DFT results

As measured, LaTe3 (Cmcm) has a band gap of 0 eV (a metal, no gap). LaTe3 (Cmcm) was studied in rev-vdW-DF2, where its calculated band gap equals 0.00 eV.
Within r2SCAN, La2Fe2Co15 (R-3m) is found to have a shear elastic modulus of 47 GPa and a Young's modulus of elasticity of 127 GPa.